Computed values

formula	symmetry	experiment	functional	result
Mo2C	Pbcn	a = 4.733, b = 6.029, c = 5.205 Å (orthorhombic beta phase, 300 K, Pbcn setting, powder XRD, on the paper's own axes)	PBE+D3	lattice parameter a 4.707 angstrom; length of lattice vector b 6.011 angstrom; c-axis length 5.180 angstrom
rock-salt yttrium monosulfide	No. 225	volume = 20.65 Å³/atom (diffraction)	BEEF-vdW	volume 21 Å³/atom